Simulation summary

Ba$_2$HfPbO$_6$ [P4/mmm] | WC | formation energy: -2.70 eV atom⁻¹
InGaPSb [Pmm2] | CHGNet 0.3.0 (machine-learned potential) (remark: doubtful: it relaxed to a cell whose proportions differ from the given one's by over 8%) | lowest zone-center optical phonon frequency (negative if imaginary): 44.49 cm⁻¹
GaAl$_2$Sb$_3$ [Imm2] | HSE06@PBE | calculated E$_g$^dir: 1.323 eV
rock-salt NaBr, under biaxial strain of +2.4% in the (001) plane | DFT-PBE | average volume per atom: 28.3 A^3/atom; vs experiment: unstrained NaBr (Fm-3m): volume 26.65 Å³/atom (305 K, diffraction)
WMo [P2/m], under biaxial strain of +1% in the (001) plane | EAM (force field) | average volume per atom: 16.0 A^3/atom
Nb3Mo3CoAg [R3], +1.5% biaxial strain in the (0001) plane | DFT-PBE | net magnetic moment μ: 0.17 μB/atom
Sc$_2$In [P6$_3$/mmc] | DFT (LDA) | density of states within about 0.2 eV of the Fermi energy: 1.524 states/eV per atom
ZnGeO$_2$ [P4/nmm] | DFT (LDA) | density of states within about 0.2 eV of the Fermi energy: 0.158 states/eV per atom